Calculated properties

Crystal & Symmetry & Functional & Volume per atom [Å³/atom] & measured \\
\hline
Cs$_{2}$NaAl$_{3}$F$_{12}$ & P4$_{3}$32 & r2SCAN0 & 14.1 & Cs2NaAl3F12 (R-3m): volume = 14.44 Å³/atom (diffraction) \\
V$_{4}$W$_{3}$Os$_{5}$ & P4/mmm & DFT-r2SCAN & 14.2 & - \\
MnVO$_{4}$·H$_{2}$O & C2/c & DFT-r2SCAN & 11.1 & - \\
Ta$_{2}$TeSe$_{3}$ & R3m & optB86b-vdW & 23.1 & - \\
CsHfTaO$_{5}$ & P2$_{1}$/m & DFT-r2SCAN & 17.4 & - \\
NiTa$_{4}$Te$_{4}$ & Ibam & r2SCAN+rVV10 & 25.9 & - \\
Lu$_{2}$Sc$_{2}$N$_{2}$S$_{3}$ & C2/m & DFT-HSE06 & 18.7 & - \\
K2Li4Mn3S6 & Cmm2 & DFT-r2SCAN & 20.7 & - \\
N$_{4}$H$_{9}$I$_{3}$ & R3m & r2SCAN+D4 & 15.9 & - \\
(CO2)(C3N3Cl3) & C2/m & r2SCAN+D4 & 17.8 & - \\
CuAlF$_{5}$ & Pmmm & DFT-r2SCAN & 11.4 & - \\
FeRu$_{3}$Ir$_{4}$ & Cmmm & DFT-PBE & 13.9 & - \\